Computed values

Cd6SSeTe4 (space group Cm, monoclinic)
functional: vdW-DF
atomic volume: 35.7 Å3/atom

SiC (silicon carbide) (space group Imm2, orthorhombic)
functional: PET-OMat-S (machine-learned potential)
atomic volume: 11.4 Å3/atom
experimental value: SiC (R3m): volume 10.34 Å³/atom (diffraction)

CdMgO4Zn2 (space group P3m1, trigonal)
functional: GGA-PBEsol
atomic volume: 12.8 Å3/atom

HfO6PbSrZr (space group R3m, rhombohedral)
functional: SevenNet-0 (machine-learned potential)
atomic volume: 14.7 Å3/atom